Calculated properties

At the r2SCAN level, V2BiInO8 (space group I-4m2, tetragonal) shows a hole mass (harmonic mean over directions) of 1.335 m_e and a highest zone-centre vibration of the computed cell of 907.6 cm⁻¹. According to r2SCAN+rVV10, Sn2NiLaGe (space group I4mm, tetragonal) has a formation energy of -0.59 eV per atom. At the MACE-MPA-0 (machine-learned potential) level, Cd3Mg3S4Te2 (space group P3m1, trigonal) shows a shear modulus (Hill average) of 14.76 GPa, a Young's modulus (Hill average) of 39.79 GPa, an elastic constant C11 of 63.63 GPa, an elastic constant C12 of 35.75 GPa, an elastic constant C13 of 29.57 GPa and an elastic constant C33 of 76.31 GPa. At the r2SCAN+D4 level, LuMgNO (space group Pmma, orthorhombic) shows a static dielectric constant of 48.8. At the MS-B86bl level, Cu3Au (space group R-3m, rhombohedral) shows a volume of 12.9 Å³ per atom. In experiments on Cu3Au (Pm-3m), the volume is 13.08 Å³/atom (diffraction). According to r2SCAN, Al2IrRu3Ti2 (space group I-4m2, tetragonal) has a density of states within about 0.2 eV of the Fermi level of 0.492 states/eV per atom. At the HSE06 level, GaAl5 (space group Cmmm, orthorhombic) (remark: doubtful: it includes the strain energy of another functional's geometry) shows a formation energy of 0.02 eV per atom. At the MS-PBEl level, HfNiAs (space group P63/mmc) shows a density of states within about 0.2 eV of the Fermi level of 0.579 states/eV per atom. According to AM05, Ca2CuNiGe2 (space group P-4m2) has a density of states within about 0.2 eV of the Fermi level of 0.573 states/eV per atom. At the EAM (force field) level, Mg2ZrCu (space group P4/mmm) shows a lowest optical phonon at the zone centre (negative if imaginary) of 103.8 cm⁻¹. At the r2SCAN level, FeMnLaSi2 (space group I-4m2, tetragonal) shows a net magnetic moment of 1.23 μB per atom. At the PBEsol level, Zr2Hf2O (space group P-3m1, trigonal) shows a density of states within about 0.2 eV of the Fermi level of 0.835 states/eV per atom, a Drude plasma energy (mean over directions) of 3.367 eV, a Drude plasma energy (in the basal plane) of 3.395 eV, a Drude plasma energy (along c) of 3.310 eV, a resistivity times mean free path, ρλ (mean over directions) of 14.32 10⁻¹⁶ Ω m² and a resistivity times mean free path, ρλ (in the basal plane) of 14.42 10⁻¹⁶ Ω m². At the HSE06 level, NiPt2Co (space group P2/m, monoclinic) shows a net magnetic moment of 0.88 μB per atom. According to PBEsol+D3(BJ), SrZn2P2 (space group P-3m1) (at 3 GPa) has a hole mass (harmonic mean over directions) of 0.214 m_e. According to PBEsol, NbTaSi (space group Fmmm, orthorhombic) has a volume of 15.9 Å³ per atom. At the LDA level, Ca3S2Te (space group P-3m1, trigonal) shows a hole mass (harmonic mean over directions) of 0.427 m_e.